hexagonal Ag₂Hg (space group No. 191)
functional: PBE
remark: without LO-TO splitting
top zone-centre optical mode: 136 1/cm

cubic Sr₂FeMoO₆, external pressure of 4.5 GPa
functional: PBEsol
mean density of states in a window of roughly ±0.2 eV centred on EF: 0.165 states/eV per atom
spin polarization near EF: -99.67 %
max. atomic spin moment ms: 3.756 μ_B

rhombohedral Pb₄Sn₃Se₇ (space group No. 166), -1% equibiaxial strain in (0001)
functional: LDA
unit-cell edge length a: 4.186 angstrom
unit cell dimension c: 73.36 angstrom
density ρ: 7.776 g/cc
avg. NN distance rNN: 2.967 angstrom
minimum first-shell distance around Se: 2.942 angstrom
distance from selenium to the furthest atom in its first coordination sphere: 3.013 angstrom

monoclinic ordered Sn₀.₅Ge₀.₅Se₂ (space group No. 14), uniaxial [010] strain of +0.8%
functional: PBEsol
energy relative to the unstrained structure: 0.111 meV per atom
stress along the uniaxial loading direction (positive for tension): 0.138 GPa

HfSi2O6 (space group C222)
functional: PBE
V/N: 17.3 Å³ per atom

rhombohedral InAlO₃ (space group No. 161)
functional: GW (G₀W₀@PBE)
calculated E_gap: 4.11 eV

rhombohedral CdSnSbBi (space group No. 160)
functional: PET-OMAD-S (machine-learned potential)
remark: without LO-TO splitting
top zone-centre optical mode: 175 1/cm

InGaP2 (space group P3m1), +1.6% biaxial strain in the (0001) plane
functional: PBE+D3
remark: without LO-TO splitting
top zone-centre optical mode: 344 1/cm
lab value: unstrained InGaP2 (alloy, F-43m): highest zone-centre phonon = 372 cm⁻¹ (infrared transmission)

tetragonal ordered Cd₀.₈Zn₀.₂S₀.₆Te₀.₄ (space group No. 107)
functional: MACE-MPA-0 (machine-learned potential)
lowest q = 0 optical phonon frequency ν_opt (minus sign if imaginary): -151.1 1/cm

spinel CdCr₂S₄ (space group No. 227), +1% equibiaxial strain in (001)
functional: PET-OMat-S (machine-learned potential)
energy relative to the unstrained structure: 0.889 meV per atom
average in-plane stress (tensile positive): 0.786 GPa

TiTa2NbN4 (space group P2/m), on the lattice of ZrTa2NbN4
functional: PW91
calculated E_gap: 0.00 eV

orthorhombic ordered PbZr₀.₅Ti₀.₅O₃ (space group No. 25), -0.5% equibiaxial strain in (001)
functional: r2SCAN
calculated minimum vertical band gap: 2.727 eV

orthorhombic NbMo₃Se₈ (space group No. 25), -2.25% equibiaxial strain in (001)
functional: LDA
remark: doubtful
mean density of states in a window of roughly ±0.4 eV centred on EF: 0.275 states/eV per atom

trigonal HgMnS₂ (space group No. 156)
functional: WC
remark: not the ground state
max. atomic spin moment ms: 4.131 μ_B

tetragonal Pt₆BiSb (space group No. 107)
functional: PET-OMAD-S (machine-learned potential)
second-order elastic constant C44: 37.40 GPa
Poisson's ratio (Hill): 0.383
polycrystalline longitudinal sound velocity: 3.501 km/s
polycrystalline shear wave velocity: 1.525 km/s
Debye temperature (elastic): 199.4 K

HfTi3O8 (space group Cm), -0.5% biaxial strain in the (100) plane
functional: PBE
remark: doubtful
hole effective mass (harmonic mean over directions): 6.512 m₀

orthorhombic ordered SnS₁.₅Te₀.₅ (space group No. 46), +1.5% shear, axes [100] and [001]
functional: PBE
avg. NN distance rNN: 2.659 angstrom
minimum first-shell distance around S: 2.596 angstrom
distance from sulfur to the furthest atom in its first coordination sphere: 2.674 angstrom

tetragonal FePd₆Au (space group No. 123)
functional: PBEsol
net spin moment: 0.59 μB per atom

monoclinic CoZnAsCl (space group No. 8)
functional: PBE+D3(BJ)
remark: not the ground state
V/N: 21.2 Å³ per atom

HfPtS4 (space group P2/m)
functional: LDA (VWN)
conduction-band effective mass: 0.43 m₀

trigonal HfMoN₂ (space group No. 164)
functional: revTPSS
remark: doubtful
average Fermi velocity: 3.507 10⁵ m/s

orthorhombic Cs₂MnSnTe₄ (space group No. 70), +3.6% [010] uniaxial strain, lateral dimensions fixed
functional: PBE
conduction-band effective mass: 0.37 m₀

2H-SnS2 (space group P-3m1), at 4.5 GPa
functional: HSE06
calculated minimum vertical band gap: 2.221 eV
lab value: SnS2 (CdI2 type (C6), P-3m1) at ambient pressure: smallest direct gap = 2.88 eV (direct transition, optical absorption)

trigonal ordered Si₁.₅Ge₀.₅C (space group No. 156)
functional: PET-OMat-S (machine-learned potential)
lowest q = 0 optical phonon frequency ν_opt (minus sign if imaginary): 124.7 1/cm

trigonal Rb₂ReF₆ (space group No. 164)
functional: PBE
net spin moment: 0.33 μB per atom

hexagonal BN (space group No. 194), +3.6% equibiaxial strain in (0001)
functional: rVV10
conduction-band effective mass: 0.55 m₀

hexagonal ReB2 (space group P63/mmc), at 2 GPa
functional: r2SCAN
V/N: 9.1 Å³ per atom
lab value: ReB2 (P63/mmc) at ambient pressure: volume = 9.08 Å³/atom (diffraction)

Ga5Sc3N8 (space group P3m1)
functional: r²SCAN+SOC
calculated minimum vertical band gap: 2.479 eV

orthorhombic Ba₂CaAs₂ (space group No. 36)
functional: PBEsol
calculated minimum vertical band gap: 0.843 eV

trigonal Mo₃ReS₆Se₂ (space group No. 156)
functional: TPSS
remark: doubtful: it includes the strain energy of another functional's geometry
formation energy: -0.65 eV atom⁻¹

orthorhombic TaWO₄ (space group No. 65)
functional: PBE
mean density of states in a window of roughly ±0.2 eV centred on EF: 0.448 states/eV per atom

chalcopyrite ZnSnAs₂, external pressure of 1.5 GPa
functional: revPBE
lowest q = 0 optical phonon frequency ν_opt (minus sign if imaginary): 61.15 1/cm